Calculated properties

| Compound | Space group | System | measured | Theory | Remark | Result |
|---|---|---|---|---|---|---|
| tetragonal B2 Nb1 O8 Ta1 | I-4m2, No. 119 | - | - | HSE06@PBE | - | calculated largest eigenvalue gap in the neighborhood of the Fermi level 4.984 eV; calculated E_LUMO − E_HOMO 4.984 eV |
| CdI2-type nickel ditelluride | - | (10-10) surface plane, 10.0-Å-thick slab | - | DFT-PBE | - | electronic density of states near the Fermi level (within about 0.2 eV) 0.539 states/eV per atom |
| theta-tantalum nitride | P-6m2, No. 187 | (11-20) surface plane, 10.2-Å-thick slab | TaN (phase not stated): work function 4.3 eV (film, approximate, gate metal) | DFT-PBEsol | - | WF 4.50 eV |
| hexagonal Ba1 Pt5 | P6/mmm, No. 191 | La-on-Ba substitution (LaBa), 16.7% La doping, -1.5% biaxial strain in the (0001) plane | - | DFT-PBE | - | lattice parameter a 5.520 angstrom; unit cell dimension c 4.408 angstrom; ⟨d_NN⟩ (dopant site, 18-fold coordination) 3.385 angstrom; ΔV_atom/V_atom 0.030 % |
| rhombohedral Bi1 Sb1 Te3 | R3m, No. 160 | sheet, 3L | - | SevenNet-0+D3(BJ) (machine-learned potential) | - | energy of cleavage 0.44 J/m^2 |
| 3R-MoSSe | R3m | sheet, 1 layer | MoSSe (P3m1): optical gap 1.78 eV (film, 1 layer, 0 K, photoluminescence of the neutral exciton) | DFT (r2SCAN) | - | calculated bandgap energy 1.76 eV |
| rhombohedral Li1 Na1 Nb2 O6 | R3, No. 146 | - | - | MACE-MPA-0 (machine-learned potential) | - | V/N 12.6 Å³/atom |
| cubic Bi1 K2 Nb1 O6 | Fm-3m, No. 225 | W-on-Bi substitution (WBi), 1/4 substitution | - | DFT (r2SCAN) | - | lattice parameter a 8.181 angstrom; ⟨d_NN⟩ (dopant site, 6-fold coordination) 1.963 angstrom; ΔV_atom/V_atom 0.840 % |
| hexagonal hafnium nitride (HfN) | P6_3/mmc, No. 194 | (10-10) surface plane, 10.8-Å-thick slab | - | DFT-PBEsol | - | surface energy per unit area 2.45 J/m^2 |
| γ-CuI | F-43m | neutral I interstitial, 32-atom cell, I-rich | - | DFT-PBEsol | - | formation energy 2.27 eV |
| rhombohedral Li1 Na1 Nb1 O6 Ta1 | R3, No. 146 | - | - | SevenNet-0 (machine-learned potential) | - | bulk modulus 97 GPa |
| trigonal ordered In0.5Ga0.5N | P3m1, No. 156 | - | - | DFT (LDA) | - | lattice parameter a 3.320 angstrom; unit cell dimension c 5.451 angstrom; density ρ 6.784 g/cc; mean nearest-neighbor separation 1.976 angstrom; Ga–neighbour distance averaged over the 4 closest atoms 1.980 angstrom |
| tetragonal Ge1 Lu1 Nb1 O8 Si1 | I-4m2, No. 119 | - | - | DFT-PBEsol | doubtful: it includes the strain energy of another functional's geometry | formation energy -2.64 eV atom⁻¹ |
| rhombohedral Al3 N5 Y2 | R-3m, No. 166 | neutral Al vacancy (VAl) (site 1 of 2), 40-atom cell, chemical potentials of the pure elements | - | MACE-MPA-0 (machine-learned potential) | - | formation energy 5.71 eV |
| rock-salt LaTe | Fm-3m | I substituting for Te, 1 in 16 | - | AM05 | - | electronic density of states near the Fermi level (within about 0.4 eV) 0.695 states/eV per atom |
| high-temperature clinoenstatite (magnesium metasilicate) | C2/c, No. 15 | (001) surface plane, 7.4-Å-thick slab | - | DFT-PBE | - | IP 5.85 eV |
| zinc indium sulfide (ZnIn2S4) | - | neutral antisite In on the Zn sublattice (InZn) in a sheet, 28-atom host supercell | - | DFT (LDA) | - | vertical distance between the top and bottom atoms 9.497 angstrom; average nearest-neighbor outward relaxation at the defect site 0.152 angstrom; max. displacement of host atoms 0.225 angstrom |
| hexagonal niobium diselenide (NbSe2) | P6_3/mmc, No. 194 | sheet, 3L | - | optB88-vdW | - | electronic density of states near the Fermi level (within about 0.2 eV) 0.930 states/eV per atom |
| trigonal C2 F1 Sc3 | P-3m1, No. 164 | neutral Sc vacancy (VSc) (6-fold site), 24-atom host supercell | - | B3LYP | - | calculated largest eigenvalue gap in the neighborhood of the Fermi level 0.391 eV; calculated E_LUMO − E_HOMO 0.000 eV; M_tot per cell 3 μ_B; largest single-site spin moment (m_max) 0.346 μ_B |
| tetragonal Cr2 Cu1 Se4 | I4_1/amd, No. 141 | - | - | DFT-PBE | - | lattice parameter a 7.359 angstrom; unit cell dimension c 10.40 angstrom |
| AgInTe2 | I-42d | neutral Te-on-In antisite, 32-atom cell | - | PBE0 | doubtful | M_tot per cell 1 μ_B; largest single-site spin moment (m_max) 0.302 μ_B |
| WGeSi | Cmmm | - | - | DFT (r2SCAN) | doubtful: it includes the strain energy of another functional's geometry | formation energy -0.07 eV atom⁻¹ |
| HfTe2 | P-3m1 | neutral Hf vacancy, 27-atom cell, Hf-rich | - | DFT (LDA) | doubtful: it includes the strain energy of another functional's geometry | formation energy 4.12 eV |
| zirconium diboride (ZrB2) | - | (11-20) film, around 9 angstroms thick, outermost zirconium swapped out for hafnium | - | WC | - | electronic density of states near the Fermi level (within about 0.2 eV) 0.467 states/eV per atom |